## tetragonal Cs2CuAuO2 (space group P4_2/mnm)
r²SCAN+U results
shear modulus: 10 GPa
Young's modulus: 27 GPa

## orthorhombic WO2 (space group Pnma)
r²SCAN results
volume per atom: 11 Å³ per atom
observed: WO2 (P21/c): volume = 11.09 Å³/atom (diffraction)

## cubic MgO (space group F-43m)
r²SCAN, quasi-harmonic to first order results
r²SCAN orientation-averaged coefficient of linear thermal expansion at 300 K: 5.3 ×10⁻⁶ K⁻¹
r2SCAN average linear TEC in the range 300–1000 K: 7.5 ×10⁻⁶ K⁻¹
average Grüneisen parameter at 300 K (r2SCAN): 0.78
r2SCAN thermal pressure coefficient at 300 K: 1.95 MPa/K
observed: MgO (Fm-3m): linear thermal expansion coefficient = 13.5 10⁻⁶/K (average); MgO (periclase, Fm-3m): Grüneisen parameter = 1.523

## LiMoOCl2F3 (space group C2/m), (010) surface
r²SCAN+rVV10 results
remark: may be polar
surface energy: 0.3 J m-2

## monoclinic Ba2YAlO5 (space group P2_1/m)
r²SCAN results
volume per atom: 16 Å³ per atom

## orthorhombic Y2TaReB8 (space group Pmc2_1)
r²SCAN results
density: 8.21 g cm⁻³
E_hull (compound itself excluded from the hull): -3 meV atom⁻¹
E_coh: 6.82 eV/atom

## monoclinic Cu2Ti2GeO8 (space group C2/m)
HSE06, on the structure from r²SCAN+U, of the electrons alone, at long wavelengths results
refractive index: 2.143
optical birefringence: 0.300

## MnP-type PdSi
r²SCAN results
bulk elastic modulus: 163 GPa